{"compound": "InVC₂", "space_group": "R3m, no. 160", "method": "B3LYP", "computed band gap [eV]": 1.66}
{"compound": "HfTa₂C₃", "space_group": "P3̄m1, no. 164", "system": "biaxially strained by -2.4% in the (0001) plane", "method": "GGA-PBE", "computed band gap [eV]": 0.00}
{"compound": "α-PbO2-type SnO2", "space_group": "Pbcn", "system": "at 7.5 GPa", "method": "HSE06@PBE", "computed band gap [eV]": 3.42, "expt.": "SnO2 (Pbcn): band gap = 3.74 eV (film, optical transmission)"}
{"compound": "Cu₂CdSnO₄", "space_group": "P3̄m1, no. 164", "system": "(101̄0) in-plane biaxial strain of +1%, no out-of-plane cell relaxation", "method": "GGA-PBEsol", "computed band gap [eV]": 0.00}
{"compound": "Pb2ZrHfO6", "space_group": "Fm-3m", "method": "revPBE", "computed band gap [eV]": 2.48}
{"compound": "Li₄BaMgSi₂", "space_group": "Pmm2, no. 25", "method": "r²SCAN", "computed band gap [eV]": 0.00}
{"compound": "NbWTaSi₆", "space_group": "Fmm2, no. 42", "method": "rev-vdW-DF2", "computed band gap [eV]": 0.00}
{"compound": "Nb2AsP", "space_group": "Cm", "system": "+2% uniaxial strain along [001]", "method": "GGA-PBEsol", "computed band gap [eV]": 0.00}
{"compound": "BaSrZrTiO6", "space_group": "Pmm2", "method": "GGA-PBE", "computed band gap [eV]": 2.41}
{"compound": "rock-salt SrSe", "space_group": "Fm-3m", "method": "HSE06@PBE", "computed band gap [eV]": 3.15, "expt.": "optical gap = 3.73 eV (NaCl type, 300 K, absorption edge)"}
{"compound": "AuMnSb", "space_group": "I-4m2", "system": "on the lattice of CuMnSb", "method": "LDA", "computed band gap [eV]": 0.00}
{"compound": "GaAlSb₂", "space_group": "R3m, no. 160", "method": "HSE06@PBE", "computed band gap [eV]": 0.95}
{"compound": "WMoSe2Te2", "space_group": "P3m1", "system": "+2.25% shear strain between [11-20] and [0001]", "method": "GW (G0W0 from PBE)", "computed band gap [eV]": 0.93}
{"compound": "Sr2Hg2CTe", "space_group": "P-6", "system": "at 0.5 GPa", "method": "PBE+D4", "computed band gap [eV]": 0.00}
{"compound": "Ga₇AlN₈", "space_group": "P3m1, no. 156", "system": "biaxially strained by -2% in the (0001) plane", "method": "HSE06@PBE", "computed band gap [eV]": 3.48}
{"compound": "In₂GaAlO₆", "space_group": "R3, no. 146", "system": "uniaxial [112̄0] strain of -1.5%", "method": "HSE06@PBE", "computed band gap [eV]": 3.80}
{"compound": "MgZnO2", "space_group": "P3m1", "method": "GW (G0W0 from PBEsol)", "computed band gap [eV]": 3.59, "expt.": "Mg0.5Zn0.5O (alloy): band gap = 4.5 eV (film)"}
{"compound": "InGaO₃", "space_group": "R3c, no. 161", "system": "biaxially strained by +1.5% in the (112̄0) plane", "method": "PW91", "computed band gap [eV]": 1.12, "expt.": "unstrained InGaO3 (β-Ga2O3 type, C2/m): band gap = 3.3 eV (approximate)"}
{"compound": "SnSb₂S₂Te₂", "system": "2D slab", "method": "HSE06@PBE", "computed band gap [eV]": 0.60}
{"compound": "zirconium silicate", "space_group": "Pmc2₁, no. 26", "method": "PBE0", "computed band gap [eV]": 6.88, "expt.": "ZrSiO4 (body-centred tetragonal, I41/amd): band gap = 6.5 eV (approximate)"}
{"compound": "Na2MnNiO4", "space_group": "I-4m2", "method": "GGA-PBEsol", "computed band gap [eV]": 0.00}
{"compound": "copper indium oxide", "space_group": "P4mm, no. 99", "method": "PBEsol+D3", "computed band gap [eV]": 0.00}
{"compound": "WMo3O12", "space_group": "Pm", "method": "B3LYP", "computed band gap [eV]": 2.97}
{"compound": "RbLiF₂", "space_group": "C2/c, no. 15", "method": "GGA-PBEsol", "computed band gap [eV]": 6.37}
{"compound": "Hf₂Sn₂SeS₇", "space_group": "P1, no. 1", "system": "biaxially strained by +1.5% in the (001) plane", "method": "HSE06@PBE", "remark": "doubtful: the step to a band edge, which was taken from another method's bands, may not hold here", "computed band gap [eV]": 0.61}
{"compound": "Zn₃As₂S₂Cl₈", "space_group": "C2/m, no. 12", "method": "GLLB-SC", "computed band gap [eV]": 4.10}
{"compound": "TaW₃Ag", "space_group": "Cm, no. 8", "system": "uniaxial [001] strain of -2%", "method": "r²SCAN+rVV10", "computed band gap [eV]": 0.00}
{"compound": "Ir₂GeSi", "space_group": "Pmn2₁, no. 31", "system": "uniaxial [100] strain of -3%", "method": "GGA-PBEsol", "computed band gap [eV]": 0.00}
{"compound": "SrCa₃Zn₂P₄", "space_group": "Amm2, no. 38", "method": "RPBE+D3+SOC", "computed band gap [eV]": 0.54}
{"compound": "IrCuAl₂", "space_group": "P4/mmm, no. 123", "system": "biaxially strained by -3% in the (100) plane", "method": "GGA-PBEsol", "computed band gap [eV]": 0.00}
{"compound": "rhombohedral indium monoselenide", "system": "uniaxial [0001] strain of -1%", "method": "LDA", "computed band gap [eV]": 0.16, "expt.": "unstrained InSe (rhombohedral, R3m): band gap = 1.32 eV (indirect)"}
{"compound": "ruthenium tetroxide", "space_group": "C2/c, no. 15", "system": "uniaxial [001] strain of -1.6%", "method": "rev-vdW-DF2", "computed band gap [eV]": 2.31}